## wurtzite InSb (P63mc)
r²SCAN results
volume: 35.2 Å³/atom
expt.: InSb (F-43m): volume 33.85 Å³/atom (diffraction)

## W7Ta (P-4m2)
GFN1-xTB (tight binding) results
volume: 17.3 Å³/atom